Computed values

compound	space group	case	expt.	method	remark	result
HfTiZr$_2$Se$_2$Te$_6$	P1	-	-	optPBE-vdW	-	density of states within about 0.4 eV of the Fermi level 0.342 states/eV per atom
Ga$_3$Al$_3$P$_4$Sb$_2$	Cm	-	-	optB88-vdW	-	calculated widest gap near the Fermi level 0.855 eV; calculated gap between filled and empty levels 0.855 eV
Ga$_3$Al$_2$P$_2$As$_3$	Cm	-	-	DD-RSH-CAM	-	calculated widest gap near the Fermi level 2.107 eV; calculated gap between filled and empty levels 2.107 eV
ordered MgS$_{0.5}$Te$_{0.5}$(11-20)	R3m	10.6 Å film	-	r2SCAN	-	surface energy 0.37 J/m2
L12 TaIr$_3$	Pm-3m	-	a = 3.886 Å (diffraction)	r2SCAN	-	lattice constant a 3.898 Å
MgPtCuIn	F-43m	Ni substituting for Cu, 1 in 8	-	MACE-MPA-0 (machine-learned potential)	-	substitution energy -0.12 eV
BaCa2Br6	P-31m	(11-20) surface, 14.7 Å film	-	PBEsol	-	surface energy 0.25 J/m2
Ru5Co	P-3m1	Ni substituting for Co, 16.7% Ni	-	r2SCAN	-	density of states within about 0.4 eV of the Fermi level 0.851 states/eV per atom; spin polarisation near the Fermi level -6.64 %; largest spin moment on one atom 1.722 μB
Co2NiCu3Al6	P1	-	-	PBEsol	-	lattice constant a 5.003 Å; lattice constant b 5.003 Å; lattice constant c 6.486 Å
Y$_4$InSe$_3$	I4/mmm	-	-	HSE06	-	density of states within about 0.2 eV of the Fermi level 0.236 states/eV per atom
Ti$_2$Ta$_2$Co$_4$Al$_5$Ni$_3$	Cm	-	-	MACE-MPA-0 (machine-learned potential)	-	shear modulus (Hill average) 39.38 GPa; Young's modulus (Hill average) 108.5 GPa; highest zone-centre vibration of the computed cell 376.3 cm⁻¹; Poisson's ratio (Hill average) 0.377; longitudinal speed of sound in a polycrystal 5.080 km/s; transverse speed of sound in a polycrystal 2.254 km/s
In$_3$Sn(100)	I4/mmm	9.4 Å film	-	optPBE-vdW	-	work function 4.09 eV
IrGa$_2$O$_6$(100)	Pnnm	9.0 Å film	-	HSEsol+SOC	doubtful: it includes the strain energy of another functional's geometry	surface energy 0.79 J/m2
La$_6$MoO$_{12}$	R-3	phosphorus replacing oxygen (P$_{\mathrm{O}}$) (next to 4 La), 1 in 24	-	TASK	-	net spin moment of the cell 1 μB; largest spin moment on one atom 0.367 μB
SnGe$_2$SiSe$_8$	P2	-	-	r2SCAN	-	shear modulus (Hill average) 12.45 GPa; Young's modulus (Hill average) 30.72 GPa; Poisson's ratio (Hill average) 0.234; longitudinal speed of sound in a polycrystal 2.845 km/s; transverse speed of sound in a polycrystal 1.677 km/s; elastic Debye temperature 180.3 K
TiCu$_3$Al$_2$	P6$_3$/mmc	zinc replacing aluminum (Zn$_{\mathrm{Al}}$), 1 in 12	-	SevenNet-0 (machine-learned potential)	-	substitution energy 0.35 eV
Zr$_5$Ge$_3$	Fmmm	neutral vacant zirconium site (Va$_{\mathrm{Zr}}$) (site 1 of 3), 32-atom cell	-	HSE06	-	density of states within about 0.4 eV of the Fermi level 0.652 states/eV per atom
GeSi5C6	Cm	Al substituting for Si (site 4 of 5), 4% Al	-	rVV10	-	density of states within about 0.4 eV of the Fermi level 0.077 states/eV per atom
Sn$_6$SiO$_8$	I-4m2	sodium replacing tin (Na$_{\mathrm{Sn}}$), 1 in 12	-	r2SCAN	-	lattice constant a 7.304 Å; lattice constant c 10.07 Å; mean distance from the doped site to its 2 nearest neighbours 2.231 Å; change in volume per atom -3.289 %
ordered Ba$_{0.75}$Sr$_{0.25}$Mg	P4/mmm	neutral vacant barium site (Va$_{\mathrm{Ba}}$) (14-fold site), 32-atom cell, from the pure elements	-	MACE-MPA-0 (machine-learned potential)	-	formation energy 1.44 eV
Nb$_2$V$_2$CN$_3$	P3m1	-	-	MGGAC	-	density of states within about 0.4 eV of the Fermi level 0.378 states/eV per atom
Mg$_2$ScSn	P4/mmm	bismuth replacing tin (Bi$_{\mathrm{Sn}}$), 1 in 8	-	r2SCAN	-	substitution energy 0.42 eV
wurtzite-stannite Cu$_2$HgSiSe$_4$	-	tellurium replacing mercury (Te$_{\mathrm{Hg}}$), 1 in 4	-	N12	-	calculated gap between filled and empty levels 0.000 eV
CoPt(001)	P4/nmm	21.7 Å film	-	r2SCAN	-	density of states within about 0.2 eV of the Fermi level 0.868 states/eV per atom; spin polarisation near the Fermi level -63.70 %; largest spin moment on one atom 2.132 μB
Ni$_4$S	-	slab cut parallel to the (001) plane, about 10 Å thick	-	rMS-RPBEl	-	work function 4.22 eV
Ta$_4$C$_2$SbAs(11-20)	P-6m2	6.6 Å film	-	PBEsol	-	work function 4.26 eV
HfRhCoIn	I-4m2	iron replacing rhodium (Fe$_{\mathrm{Rh}}$), 1 in 8	-	PBEsol	doubtful	density of states within about 0.4 eV of the Fermi level 0.559 states/eV per atom; spin polarisation near the Fermi level 3.07 %; net spin moment of the cell 0.541 μB; largest spin moment on one atom 0.982 μB
HgSnSe	Cmme	-	-	TM	-	density of states within about 0.4 eV of the Fermi level 0.172 states/eV per atom
Zr5Si4	P63/mcm	neutral Zr vacancy (7-fold site), 36-atom cell	-	r²SCAN+D3(BJ)-ATM	-	density of states within about 0.4 eV of the Fermi level 0.534 states/eV per atom
CeTiGe(100)	P4/nmm	8.0 Å film	-	PBEsol+SOC	-	work function 2.93 eV
CdGePAs(010)	Cc	12.4 Å film	-	HSE06	-	ionization potential 5.60 eV
ScPd$_2$Ga	P6$_3$/mmc	-	-	HSE06	-	density of states within about 0.2 eV of the Fermi level 0.536 states/eV per atom